First-principles data

Task: estimate the HSE06 hybrid DFT result for MgCd3Zn2Se6 in No. 156 (remark: doubtful: it includes the strain energy of another functional's geometry).
Answer: formation energy -0.88 eV per atom

Task: estimate the r2SCAN meta-GGA result for ordered Si0.5Ge0.5 in No. 166 (+2% (11-20) biaxial strain).
Answer: lattice constant c 39.25 Å, density 3.784 g/cm³, mean distance to the nearest neighbour 2.418 Å, shortest distance from Ge to its first shell of neighbours 2.437 Å, longest distance from Ge to its first shell of neighbours 2.488 Å and strain normal to the (11-20) plane -0.785 %

Task: estimate the r2SCAN+rVV10+SOC result for Pb3ZnSTe2Se in No. 6.
Answer: volume 30.2 Å³ per atom

Q: What does r2SCAN meta-GGA give for ordered Mg0.25Hg0.125Zn0.625Te in No. 156?
A: The mean electron effective mass is 0.11 electron masses.

Q: What does r2SCAN meta-GGA give for TiMo3Si2C6 in No. 156 (-0.75% [0001] uniaxial strain)?
A: The density of states within about 0.4 eV of the Fermi level is 0.419 states/eV per atom, the energy relative to the unstrained cell is 0.656 meV/atom and the uniaxial stress, positive in tension is -2.450 GPa.

Q: What does HSEsol give for YPd2Sn in Fm-3m (at 2.5 GPa)?
A: The density of states within about 0.2 eV of the Fermi level is 0.395 states/eV per atom and the mean Fermi velocity is 6.317 10⁵ m/s.

Task: estimate the optB86b-vdW result for Mn3Pt in Pm-3m.
Answer: density of states within about 0.2 eV of the Fermi level 1.255 states/eV per atom, mean Fermi velocity 3.487 10⁵ m/s, spin polarisation near the Fermi level 15.55 % and largest spin moment on one atom 0.551 μB
Experiment gives it an ordered moment of 3 μB (for Mn, give or take 0.3, at 77 K, by neutron diffraction, on a powder).

Task: estimate the r2SCAN meta-GGA result for HfSnO4 in No. 65 (-2.25% (100) biaxial strain, out-of-plane dimension fixed).
Answer: calculated smallest direct gap 3.374 eV

Task: estimate the DFT (PBEsol) result for ordered AlAs0.4Sb0.6 in No. 119.
Answer: calculated band gap 0.99 eV

Q: What does PBEsol+SOC give for V6GeSn5 in No. 156 (remark: doubtful)?
A: The net magnetic moment is 0.06 μB per atom.

Q: What does PET-OMat-S (machine-learned potential) give for ScInSe2 in P63/mmc (+1% biaxial strain in the (0001) plane)?
A: The lowest optical phonon at the zone centre (negative if imaginary) is 35.09 cm⁻¹.

Task: estimate the r2SCAN meta-GGA result for cadmium(II) selenide in No. 136.
Answer: density 5.240 g/cm³, mean distance to the nearest neighbour 2.630 Å, lattice constant a 7.449 Å, lattice constant c 4.373 Å and mean distance from the Cd site to its 4 nearest neighbours 2.661 Å
Experimentally, CdSe (P63mc) has a density of 5.74 g/cm³ (300 K).